Ca2Sn3Al [Cm] by LDA → average DOS within approximately ±0.2 eV of the Fermi level 0.480 states/eV per atom
L10 AuCu [P4/mmm], under uniaxial strain of -2.4% in the [001] direction by LDA → cell volume per atom 14 Å^3/atom; vs measured: unstrained AuCu (P4/mmm): volume = 14.39 Å³/atom (diffraction)
Pb5Se4Te [C2/m] by LAK → theoretical energy gap 1.1 eV
ZrTiPt₂Si₂ [P-4m2] by sX-LDA (remark: without LO-TO splitting) → highest Γ-point phonon frequency 366 1/cm
SrNiAuCd [R3m], +1.5% biaxial strain in the (11-20) plane by SevenNet-l3i5 (machine-learned potential) → lowest zone-center optical phonon frequency (negative if imaginary) 68.65 1/cm
NiSi₂ [Fm-3m], biaxially strained by +3.6% in the (111) plane by HSE12s → cell volume per atom 14 Å^3/atom; vs measured: unstrained NiSi2 (Fm-3m): volume = 13.17 Å³/atom (diffraction)
MgCd₃SeTe₃ [P3m1], under uniaxial strain of -1.5% in the [11-20] direction by rMS-RPBEl → cell volume per atom 34 Å^3/atom
Al₄NP₂As [Pmm2] by B3LYP → theoretical energy gap 2.1 eV
AuInPd [R-3m] by v2-sregTM → average DOS within approximately ±0.2 eV of the Fermi level 0.349 states/eV per atom
YAgTe₂ [P-3m1] by RPA@r²SCAN → formation energy per atom -1.1 eV per atom
SiC [Cmmm] by r²SCAN+D3(BJ) → lowest zone-center optical phonon frequency (negative if imaginary) 254.3 1/cm
MgHgI2 [P63/mmc] by DD-r²SCANH → theoretical energy gap 4.6 eV
TaCoNiCu [Pmmm], on the lattice of TaRuNiCu by r2SCAN → ⟨d_NN⟩ 2.579 Å, average distance from the Co site to its 12 nearest neighbors 2.658 Å
BeCdGe₂P₄ [I-4] by HISS → cell volume per atom 20 Å^3/atom
Hf₅TiMo₂Ga₄ [Cm] by r2SCAN → mass density 11.01 g/cm^3, ⟨d_NN⟩ 2.796 Å, a-axis length 8.948 Å, unit-cell edge length b 7.061 Å, unit-cell edge length c 7.100 Å, ∠(a, c) of the conventional cell 108.4 degrees
Ga₂Al₂B₃Sb₇ [I-4m2] by r²SCAN0+SOC → theoretical minimum direct band gap 1.086 eV
PbCl₂ [P2₁/m] by vdW-DF2 → theoretical energy gap 3.4 eV; vs measured: PbCl2 (orthorhombic, Pnma): band gap = 4.88 eV (298 K)
La6BiS12 [R-3] by r2SCAN → mass density 4.498 g/cm^3, ⟨d_NN⟩ 2.770 Å, a-axis length 12.25 Å, unit-cell edge length c 12.17 Å, average distance from the S site to the atoms in its nearest-neighbour shell 2.809 Å
KAgSnF₆ [P312] by SCAN0 → theoretical energy gap 5.4 eV
LaTaNbIr₂ [I-4m2] by PET-OMAD-S (machine-learned potential) → C44 33.96 GPa, Poisson's ratio from the Hill-averaged bulk and shear moduli 0.366, longitudinal sound velocity v_l (polycrystalline) 4.148 km s⁻¹, polycrystalline transverse sound velocity 1.907 km s⁻¹, Debye temperature from elastic constants 232.5 K
Ga3TeSe2 [Cm], +1% biaxial strain in the (001) plane, other dimensions held by r²SCAN+D4 → theoretical minimum direct band gap 1.160 eV
CoPdNi₄ [P2/m] by r²SCAN+rVV10 (remark: doubtful: the cells may be in different spin or electronic states, so their differences needn't come from the stated change) → cell volume per atom 11 Å^3/atom
CaAuAl [P-62m] by r2SCAN → phonon contribution to the basal-plane electrical resistivity at room temperature 21.15 micro-ohm cm, e-ph resistivity at room temperature (I ∥ c) 21.10 micro-ohm cm, electron-phonon coupling strength λ 0.382, electronic MFP λ_e (T = 300 K) 8.141 nm
L12 Fe₃Pt [Pm-3m], biaxially strained by -1.5% in the (111) plane by LDA → magnetic moment 0.0 μB per atom; vs measured: unstrained Fe3Pt (Cu3Au type, Pm-3m): saturation moment per atom = 2.24 μB (0 K, ordered state)